rVV10 predicts that AgPd(IO3)3 (P-1) has a lattice parameter along the a axis of 7.310 Å, a unit cell dimension b of 8.038 Å, a unit cell dimension c of 8.652 Å, a lattice angle α of 63.77 degrees, a β of 76.15 degrees and an angle between the a and b axes of 82.40 degrees.
BEEF-vdW gives Ni2MnGa (Fm-3m) a lattice parameter along the a axis of 5.850 Å. Experimentally, Ni2MnGa (Fm-3m) has a = 5.822 Å (L2_1, single crystal).
rev-vdW-DF2 gives tetragonal Li$_{2}$B$_{4}$O$_{7}$ (I4$_{1}$cd, #110) a lattice parameter along the a axis of 9.476 Å and a unit cell dimension c of 10.407 Å. When it is measured, a = 9.479, c = 10.29 Å (diomignite, synthetic).
r2SCAN meta-GGA predicts that orthorhombic InYBa$_{2}$Te$_{5}$ (Cmc2$_{1}$, #36) has a lattice parameter along the a axis of 4.565 Å, a unit cell dimension b of 20.475 Å and a unit cell dimension c of 14.324 Å. Measurements on it find a = 4.514, b = 20.087, c = 14.093 Å (153 K, diffraction, on the paper's own axes).
HSE06 hybrid DFT gives tetragonal AgHf (P4/nmm, #129) a lattice parameter along the a axis of 3.344 Å and a unit cell dimension c of 6.958 Å.
rev-vdW-DF2 predicts that hexagonal Ga$_{3}$Pr$_{3}$Ge$_{2}$O$_{10}$S$_{3}$ (P$\bar{6}$2c, #190) has a lattice parameter along the a axis of 10.118 Å and a unit cell dimension c of 7.411 Å.
revPBE+D3 gives rynersonite (Ta$_{2}$CaO$_{6}$) a lattice parameter along the a axis of 11.117 Å, a unit cell dimension b of 7.527 Å and a unit cell dimension c of 5.370 Å. Measurements on it find a = 11.068, b = 7.505, c = 5.378 Å (diffraction, on the paper's own axes).
B3LYP predicts that hexagonal Sn$_{5}$Ba (P6/mmm, #191) has a lattice parameter along the a axis of 5.492 Å and a unit cell dimension c of 7.405 Å. In the lab, it shows a = 5.37, c = 7.097 Å (hexagonal, single crystal, 300 K, single-crystal X-ray diffraction).
vdW-DF3-opt2 gives distorted-rutile NbO$_{2}$ (I4$_{1}$/a, #88) a lattice parameter along the a axis of 13.695 Å and a unit cell dimension c of 6.023 Å. Experimentally, it has a = 13.68, c = 5.97 Å (tetragonal).
PBE0 gives langasite-type TaGa$_{3}$Sr$_{3}$Si$_{2}$O$_{14}$ a lattice parameter along the a axis of 8.322 Å and a unit cell dimension c of 5.077 Å. In experiments on TaGa3Sr3Si2O14 (P321), a = 8.293, c = 5.078 Å (diffraction).
DFT (PBE) gives cubic NiS$_{2}$ a lattice parameter along the a axis of 5.638 Å. As measured, it has a = 5.687 Å.
DFT-LDA predicts that EuGa2Se4 (Fddd) has a lattice parameter along the a axis of 12.556 Å, a unit cell dimension b of 20.713 Å and a unit cell dimension c of 20.872 Å. In the lab, it shows a = 12.736, b = 21.336, c = 21.579 Å (diffraction, on the paper's own axes).
HSE06 hybrid DFT predicts that triclinic TlSbS$_{2}$ (remark: it relaxed far from the starting structure) has a lattice parameter along the a axis of 6.330 Å, a unit cell dimension b of 7.284 Å, a unit cell dimension c of 11.896 Å, a lattice angle α of 102.89 degrees, a β of 97.22 degrees and an angle between the a and b axes of 114.31 degrees. In the lab, it shows a = 6.123, b = 6.293, c = 11.838 Å (on the paper's own axes).
r2SCAN+D4 predicts that trigonal Al$_{3}$Pt$_{2}$ (P$\bar{3}$m1, #164) has a lattice parameter along the a axis of 4.199 Å and a unit cell dimension c of 5.176 Å. In experiments on it, a = 4.209 Å (hexagonal).
optB86b-vdW gives monoclinic Al$_{4}$W (Cm, #8) a lattice parameter along the a axis of 5.265 Å, a unit cell dimension b of 17.770 Å, a unit cell dimension c of 5.227 Å and a β of 100.02 degrees.
r2SCAN+D4 predicts that monoclinic B$_{2}$S$_{3}$ has a lattice parameter along the a axis of 4.002 Å, a unit cell dimension b of 10.739 Å, a unit cell dimension c of 18.763 Å and a β of 97.48 degrees.
optB86b-vdW predicts that tetragonal WNa$_{3}$O$_{4}$Cl (P4/nmm, #129) has a lattice parameter along the a axis of 7.504 Å and a unit cell dimension c of 5.327 Å. When it is measured, a = 7.518, c = 5.36 Å (293 K, diffraction).
revPBE+D3 gives cubic Ru$_{4}$CeSb$_{12}$ (Im$\bar{3}$, #204) a lattice parameter along the a axis of 9.205 Å. Experiment gives Ru4CeSb12 (Im-3) a = 9.266 Å (filled skutterudite).
HSEsol gives orthorhombic FeLa$_{4}$Sb$_{2}$S$_{10}$ (Pbcm, #57) a lattice parameter along the a axis of 14.889 Å, a unit cell dimension b of 7.539 Å and a unit cell dimension c of 13.238 Å. As measured, FeLa4Sb2S10 (Pbcm) has a = 15.066, b = 7.59, c = 13.341 Å (293 K, diffraction, on the paper's own axes).
revPBE+D3 gives tetragonal InCuTe$_{2}$ (I$\bar{4}$2d, #122) a lattice parameter along the a axis of 6.173 Å and a unit cell dimension c of 12.369 Å. Experimentally, it has a = 6.2, c = 12.44 Å.
rev-vdW-DF2 predicts that HfAu (P4/nmm) has a lattice parameter along the a axis of 3.485 Å and a unit cell dimension c of 6.317 Å. Experimentally, it has a = 3.46 Å (TiCu type (B11)).
LAK gives monoclinic ZnNa$_{2}$Ge$_{2}$S$_{6}$ (Cc, #9) a lattice parameter along the a axis of 7.263 Å, a unit cell dimension b of 12.517 Å, a unit cell dimension c of 11.690 Å and a β of 100.95 degrees.
vdW-DF2 predicts that monoclinic VLaI$_{5}$O$_{16}$ (P2$_{1}$/c, #14) has a lattice parameter along the a axis of 7.750 Å, a unit cell dimension b of 18.650 Å, a unit cell dimension c of 12.889 Å and a β of 124.41 degrees.
vdW-DF3-opt2 predicts that orthorhombic CrOCl (Pmmn, #59) has a lattice parameter along the a axis of 3.159 Å, a unit cell dimension b of 3.853 Å and a unit cell dimension c of 7.683 Å. Measurements on CrOCl (Pmmn) find a = 3.179 Å (on the paper's own axes).
vdW-DF-cx gives DyNiSb (F-43m) a lattice parameter along the a axis of 6.269 Å. In experiments on it, a = 6.298 Å (powder).
B3LYP predicts that orthorhombic Au$_{3}$Y (Pmmn, #59) has a lattice parameter along the a axis of 5.098 Å, a unit cell dimension b of 6.509 Å and a unit cell dimension c of 5.119 Å.
BEEF-vdW gives A15 Nb$_{3}$Ge a lattice parameter along the a axis of 5.167 Å. Experiment gives it a = 5.167 Å (Cr3Si type, Ge-rich limit of homogeneity range).
r2SCAN+rVV10 gives tetragonal BaO$_{2}$ (I4/mmm, #139) a lattice parameter along the a axis of 3.791 Å and a unit cell dimension c of 6.812 Å. Experimentally, it has a = 3.802, c = 6.779 Å (diffraction).
vdW-DF-cx gives D022 Al$_{3}$Ti a lattice parameter along the a axis of 3.828 Å and a unit cell dimension c of 8.580 Å. Experimentally, it has a = 3.846, c = 8.607 Å.
PBE+D3 predicts that cubic Ti$_{2}$SrBaO$_{6}$ (Fm$\bar{3}$m, #225) has a lattice parameter along the a axis of 7.906 Å.
AM05 gives cubic SnNiCu$_{2}$ (Fm$\bar{3}$m, #225) a lattice parameter along the a axis of 5.970 Å. Measurements on SnNiCu2 (Fm-3m) find a = 5.92 Å (Cu2AlMn type (L21)).
BEEF-vdW gives FeCr2O4 (Fd-3m) a lattice parameter along the a axis of 8.450 Å. As measured, it has a = 8.376 Å (powder, lattice parameter determination at room temperature).